PBE run on DyNi9P2 (I41/amd) finished: lattice parameter a = 9.729 Å, length of lattice vector c = 6.068 Å
PBE run on NaLi3H4 (Pmmm) finished: longest Li bond length in the first coordination shell = 2.196 Å
PET-OMat-S (machine-learned potential) run on CoFeNi6 (Fm-3m) finished: Hill-averaged shear modulus GH = 93.49 GPa, Young's modulus E in the Hill approximation = 236.9 GPa, elastic tensor component C11 = 244.7 GPa, elastic tensor component C12 = 131.8 GPa, elastic tensor component C44 = 131.1 GPa
PBE+D3(BJ) run on Ge2CO2 (I-4m2), biaxially strained by -3% in the (001) plane finished: lattice parameter a = 3.037 Å, length of lattice vector c = 12.95 Å, ρ_calc = 5.261 g cm⁻³, mean nearest-neighbour distance = 1.828 Å, shortest bond length from O to its first coordination sphere = 1.805 Å, longest O bond length in the first coordination shell = 1.805 Å
MS2 run on YAu2Cd (Fm-3m) (remark: doubtful: it includes the strain energy of another functional's geometry) finished: formation enthalpy = -0.7 eV atom⁻¹
r2SCAN run on Al6P2NAs3 (P31m), on the lattice of Ga6P2NAs3 finished: calculated smallest direct gap = 1.085 eV
EAM (force field) run on Co2PtNi (Cmmm) finished: incompressibility = 195 GPa
HSE06@PBE run on Pb2SnO4 (I4/mmm) finished: calculated smallest direct gap = 3.206 eV
PBE+D3(BJ) run on AsPF10 (P-1) finished: atomic volume = 13 Å^3/atom
r2SCAN run on Na2Zn2O3 (P21/c), -3.6% biaxial strain in the (100) plane, other dimensions held finished: direction-averaged hole mass mh (harmonic mean) = 0.823 m_0
LDA run on TaSi (P6_3/mmc), at 4.5 gigapascals (remark: without LO-TO splitting) finished: highest phonon wavenumber at q = 0 (without LO–TO splitting) = 488 1/cm
PBEsol run on B5N3As2 (R3m) finished: lattice parameter a = 2.908 Å, length of lattice vector c = 36.02 Å, ρ_calc = 4.645 g cm⁻³, mean nearest-neighbour distance = 1.669 Å
PBEsol run on K4PbP2 (R-3m) finished: DOS near EF (about ±0.2 eV) = 0.936 states/eV per atom, Hill-averaged shear modulus GH = 7.67 GPa, Young's modulus E in the Hill approximation = 19.56 GPa, elastic tensor component C11 = 27.66 GPa, elastic tensor component C12 = 10.68 GPa, elastic tensor component C13 = 7.72 GPa
r2SCAN run on Ga3AlSb2As2 (Pmm2), biaxially strained by +3% in the (100) plane (remark: doubtful: the gap is so narrow that the bands may be crossed or inverted) finished: calculated energy band gap = 0.1 eV
PBEsol run on pyrochlore-type Sc2Si2O7, at 6 gigapascals finished: atomic volume = 9 Å^3/atom; vs observed: Sc2Si2O7 (C2/m) at ambient pressure: volume = 11.47 Å³/atom (diffraction)
LDA (VWN) run on ZrS2 (I4_1/amd) (remark: doubtful: the gap is so narrow that the bands may be crossed or inverted) finished: calculated energy band gap = 0.1 eV; vs observed: ZrS2 (phase not stated): band gap = 1.68 eV (single crystal, 298 K, indirect, E perpendicular to c, optical transmission)
r2SCAN run on V5CN4 (R-3m), biaxially strained by -1% in the (11-20) plane finished: atomic volume = 9 Å^3/atom
r2SCAN run on InAs, [111] axis strained by +2%, remaining dimensions unchanged finished: lowest Γ-point phonon frequency excluding acoustic modes (imaginary reported as negative) = 202.1 1/cm
PBE run on Sn2GeSiO8 (Cmm2), biaxially strained by +1.5% in the (010) plane finished: atomic volume = 11 Å^3/atom
r2SCAN run on RbSbF6 (R-3) finished: lowest Γ-point phonon frequency excluding acoustic modes (imaginary reported as negative) = 77.06 1/cm, ε∞ (isotropic average) = 2.011, n∞ (orientational average) = 1.418, ne − no = 0.012
PBEsol run on K2O6BrCl (Cm) finished: atomic volume = 16 Å^3/atom
HSE06@PBE run on MgO finished: calculated energy band gap = 6.2 eV; vs observed: band gap = 7.5 eV (rocksalt, direct)
GLLB-SC run on NaAgSc2S4 (C2/m), at 1 gigapascals finished: calculated smallest direct gap = 2.799 eV
r2SCAN run on L10 CoPt (P4/mmm), FM spin arrangement finished: magnetic moment per atom = 1.3 μB/atom; vs observed: CoPt (P4/mmm): net moment = 1.2 μB/atom